First-principles data

With r2SCAN, we obtain for MnAu7 in I4/mmm an E_f of -0.12 eV atom⁻¹.
With r2SCAN+rVV10, we obtain for Rb3Li2I5 in Imm2 an E_f of -1.57 eV atom⁻¹.
With r2SCAN+rVV10, we obtain for wurtzite ZnTe in P63mc a volume per atom of 28.1 Å3/atom. Experiment gives it a volume of 27.59 Å³/atom (diffraction).
Calculations on CuAlSeS in I2_12_12_1 with r2SCAN yield a ρ_calc of 4.20 g cm⁻³, a formation energy with respect to competing phases of 9 meV atom⁻¹ and a cohesion energy of 4.10 eV atom⁻¹.
With diffusion Monte Carlo on cohesion (with LDA's fixed nodes), we obtain for SbB3O6 in C2 an E_coh (DMC) of 6.08 eV atom⁻¹.
Calculations on Sr4Ge3O10 in Cmce with r2SCANh yield a calculated VBM–CBM gap of 5.27 eV.
With r2SCAN+U, we obtain for antipovite (Cu5O2(PO4)2) a ρ_calc of 4.76 g cm⁻³ and a formation energy with respect to competing phases of 10 meV atom⁻¹.
Calculations on Cu2InBS4 in I-42m with r2SCAN yield a K_0 of 95 GPa.
Calculations on Cr3BO6 in Pnma with r2SCAN yield a volume per atom of 9.2 Å3/atom. When it is measured, the volume is 9.14 Å³/atom (diffraction).
Calculations on kappa-phase Zr9Re4O3 with r2SCAN yield a volume per atom of 16.9 Å3/atom.
Calculations on the (100) surface of Ba3PdIn2 in Pnma with r2SCAN yield a surface energy of 0.43 J m-2.
Calculations on BaZrTe3 in Pnma with r2SCAN yield a modulus of rigidity of 19 GPa and a modulus of elasticity of 48 GPa.